- PbMgSn2Se4 [Cmmm]: r²SCAN volume 26 Å³ per atom
- GdLu₅N₆ [C2/m]: GGA-PBEsol volume 13 Å³ per atom
- Zr₂HgAl [Amm2]: BEEF-vdW volume 21 Å³ per atom
- rutile stannic oxide [P4₂/mnm], -1.5% biaxial strain in the (100) plane: WC volume 12 Å³ per atom; vs expt.: unstrained SnO2 (P42/mnm): volume = 11.92 Å³/atom (diffraction)
- Hf3NiC [Cmcm]: r²SCAN volume 16 Å³ per atom
- Ta₈In [I4/mmm]: r²SCAN volume 19 Å³ per atom
- SiP [R-3m]: vdW-DF-C09 volume 20 Å³ per atom; vs expt.: SiP (Cmc21): volume = 20.64 Å³/atom (293 K, diffraction)
- Ru₂NiAl₂ [I4mm], -2.4% uniaxial strain along [001]: PET-OMat-S (machine-learned potential) volume 13 Å³ per atom
- NpRh₂Ge₂ [I4/mmm]: LDA volume 17 Å³ per atom
- La₂PbI₂ [R3̄m], -1% biaxial strain in the (001) plane: rev-vdW-DF2 volume 40 Å³ per atom
- Cu₉In₂Ge [P4/mmm], +2% biaxial strain in the (110) plane: GGA-PBEsol volume 13 Å³ per atom
- GeSi₅ [P3m1], -2.4% uniaxial strain along [11-20]: r²SCAN volume 20 Å³ per atom
- Hf₂TiSe₄Te₂ [C2/m]: rev-vdW-DF2 volume 26 Å³ per atom
- Zr3InN [Pm-3m]: LDA volume 17 Å³ per atom
- Ru₂NiAl [P4/mmm]: LDA volume 12 Å³ per atom
- La2Rh4GaAl3 [P-4m2]: PET-OMat-S (machine-learned potential) volume 19 Å³ per atom
- WCo₄Al₅ [P4/mmm]: HISS (remark: doubtful) volume 12 Å³ per atom
- Sr₃Si₂SnGe [Imm2]: PET-OMat-S (machine-learned potential) volume 29 Å³ per atom
- CsLaSn₂O₆ [P4/mmm], -0.5% uniaxial strain along [001]: r²SCAN volume 14 Å³ per atom
- FeNi₂B [Pnma]: GGA-PBEsol volume 9 Å³ per atom
- ScBi₃Ru₂O₉ [C2/m], at 15 GPa: HSE volume 12 Å³ per atom
- TaPt₄SSe₉ [P3m1]: r²SCAN+rVV10 volume 22 Å³ per atom
- TiNbCo₄ [P4₁22]: r²SCAN (remark: doubtful) volume 13 Å³ per atom
- Y₂Co₅P₂ [P4/mmm], +3% biaxial strain in the (001) plane: GGA-PBEsol volume 14 Å³ per atom